Calculations on Ba3SnO (space group Imma) with PBE yield a volume of 33.1 Å³ per atom. In experiments on Ba3SnO (Pm-3m), the volume is 32.34 Å³/atom (diffraction).
With r2SCAN, we obtain for Ba3Bi2O7 (space group I4/mmm) a volume of 17.7 Å³ per atom.
With r2SCAN+rVV10, we obtain for Na2PtP2 (space group P21/c) a volume of 17.5 Å³ per atom.
With r2SCAN, we obtain for Na3Li2Au3O4 (space group P1) a volume of 15.9 Å³ per atom.
With HSEsol, we obtain for Li5InTe4 (space group I-4) a volume of 26.4 Å³ per atom.
Calculations on CaCoIr2B2 (space group Cmmm) with r2SCAN yield a volume of 12.4 Å³ per atom.
Calculations on RePt (space group P4/mmm) with r2SCAN yield a volume of 14.8 Å³ per atom.
Calculations on KSr2Au3Bi3 (space group P63/mcm) with r2SCAN yield a volume of 31.2 Å³ per atom.
Calculations on Mn2FeH5 (space group I4mm) with r2SCAN yield a volume of 7.5 Å³ per atom.
With r2SCAN, we obtain for SrNiAs (space group P63/mmc) a volume of 21.5 Å³ per atom.
With r2SCAN, we obtain for PdSb2 (space group Pnnm) a volume of 23.9 Å³ per atom. Experiment gives PdSb2 (Pa-3) a volume of 22.51 Å³/atom (diffraction).
Calculations on YAuTe2 (space group Pnnm) with r2SCAN+rVV10 yield a volume of 30.6 Å³ per atom.
With r2SCAN+rVV10, we obtain for Ac2ThO4Br2 (space group I4/mmm) a volume of 20.2 Å³ per atom.
Calculations on ZrMnCoRh (space group F-43m) with r2SCAN yield a volume of 15.2 Å³ per atom.
Calculations on Rb2HgVCl6 (space group P-3m1) with r2SCAN+U yield a volume of 28.5 Å³ per atom.
With r2SCAN+rVV10, we obtain for BaZn2Sb2 (space group Pnma) a volume of 27.4 Å³ per atom.
Calculations on La2Co13Si4 (space group C2/m) with PBE yield a volume of 13.1 Å³ per atom.
Calculations on BaSr5O6 (space group P4/mmm) with HSE06 yield a volume of 17.9 Å³ per atom.
Calculations on BeNiAlN2 (space group R3m) with PBE yield a volume of 9.9 Å³ per atom.
With r2SCAN, we obtain for ScCrS3 (space group R3c) a volume of 19.1 Å³ per atom.
With r2SCAN+U+rVV10, we obtain for MnCO3 (space group P2/c) a volume of 10.6 Å³ per atom. Experimentally, MnCO3 (R-3c) has a volume of 10.28 Å³/atom (diffraction).
With r2SCAN, we obtain for Na2CrAs2 (space group I-42d) a volume of 23.1 Å³ per atom.
Calculations on Ac2O2Se (space group P-3m1) with r2SCAN yield a volume of 23.1 Å³ per atom.
With r2SCAN+U, we obtain for Ti6O11 (space group Amm2) a volume of 12.1 Å³ per atom. In the lab, Ti6O11 (P-1) shows a volume of 10.57 Å³/atom (diffraction).